DFT results

Within r²SCAN, Nb3Ru2Mo4 (P-3m1) (remark: doubtful) is found to have a density of states within about 0.2 eV of the Fermi energy of 0.911 states/eV per atom. ZnTa2Se6 (P42/mnm, tetragonal) was studied in r²SCAN, where its formation energy per atom equals -0.6 eV atom⁻¹. Within r²SCAN+rVV10, Sn4F4I3Br (Cm, monoclinic) is found to have a formation energy per atom of -1.6 eV atom⁻¹. Ge2Bi2Te3Se3 (Cm, monoclinic) was studied in LDA, where its enthalpy of mixing ΔH_mix from the P-31m end members GeBiTe3 and GeBiSe3 equals 7.023 meV per atom, its GH equals 14.55 GPa, its Young's modulus (Voigt–Reuss–Hill average) equals 37.06 GPa, its maximum zone-centre vibrational frequency of the computational cell equals 298.3 1/cm and its Poisson's ratio (Voigt–Reuss–Hill average) equals 0.274. Within HSE06, Ga2In3As3Sb2 (Imm2) is found to have a formation energy per atom of -0.3 eV atom⁻¹. Within PBEsol+U, GdAgO (P4/nmm, tetragonal) is found to have a net magnetization of 2.3 μ_B/atom. Zn4Te3Se (Amm2, orthorhombic) was studied in GGA-PBEsol, where its mean atomic volume equals 28 Å³/atom. BeCdSeTe (Pmm2) (+1.5% biaxial strain in the (100) plane, other dimensions held) was studied in PET-MAD-S 1.6 (machine-learned potential), where its strain-induced change in total energy equals 4.509 meV per atom and its average in-plane stress (σxx + σyy)/2 (tensile > 0) equals 1.844 GPa. Within HSE06, In2Hf2O7 (C2/m, monoclinic) is found to have a formation energy per atom of -2.7 eV atom⁻¹. Within HSE06, CuNiAgIn2 (Cm, monoclinic) is found to have a mean atomic volume of 18 Å³/atom. Ta2SnVS8 (Pmm2, orthorhombic) was studied in HSE06+D3(BJ), where its density of states within about 0.4 eV of the Fermi energy equals 0.192 states/eV per atom, its spin polarization near the Fermi level equals -40.16 % and its largest local spin magnetic moment μ_spin equals 1.555 μ_B. Within SCAN, wurtzite beryllium oxide is found to have a mean atomic volume of 7 Å³/atom. When it is measured, the volume is 6.90 Å³/atom (diffraction). Within TASK, SrB2S4 (Cccm, orthorhombic) is found to have an average electron effective mass of 0.62 m_0. Within r²SCAN, KNaC2N2 (C2/c, monoclinic) (remark: doubtful: the cell and its end members may not have kept one structure) is found to have an enthalpy of mixing ΔH_mix from the Pmmn end members NaCN and KCN of -4.710 meV per atom. HfTaTi2N2 (Pm, monoclinic) was studied in GGA-PBEsol, where its calculated energy gap equals 0.0 eV. Ba2CaRuO6 (I4/m, tetragonal) was studied in GGA-PBEsol (remark: not the ground state), where its aggregate shear-wave velocity VS equals 2.611 km/s and its Debye temperature (elastic) equals 360.9 K. Within PET-OMAD-S (machine-learned potential), NbTiMo4 (Cmm2, orthorhombic) is found to have a GH of 64.03 GPa, a Young's modulus (Voigt–Reuss–Hill average) of 174.2 GPa, a Poisson's ratio (Voigt–Reuss–Hill average) of 0.360, a polycrystalline longitudinal sound velocity of 5.619 km/s, an aggregate shear-wave velocity VS of 2.628 km/s and a Debye temperature (elastic) of 352.1 K. Within GGA-PBEsol, TiNbGaAl (Pmmm) (remark: without LO-TO splitting) is found to have a highest optical phonon frequency at Γ of 328 1/cm. Within HSE06, BeHg2ZnTe4 (R3m, rhombohedral) (-1.2% equibiaxial strain in (10-10)) is found to have a mean atomic volume of 30 Å³/atom. Within r²SCAN, Ag2PAsO6 (P-1, triclinic) is found to have a min. optical phonon freq. at Γ (imag. as negative) of 25.05 1/cm, an average electronic part of the relative permittivity of 4.068 and a direction-averaged n(0) of 2.017. Within PET-MAD-S 1.6 (machine-learned potential), Cd5S3SeTe (Imm2) is found to have an incompressibility of 52 GPa. Within DD-RSH-CAM, tribarium diantimonide (P-3m1, trigonal) is found to have a calculated energy gap of 0.8 eV. Within PET-OMat-S (machine-learned potential), Zr2TiPt3GeSi2 (Imm2) is found to have a mean atomic volume of 19 Å³/atom. AuSi (Pnma, orthorhombic) was studied in r²SCAN, where its min. optical phonon freq. at Γ (imag. as negative) equals 46.08 1/cm.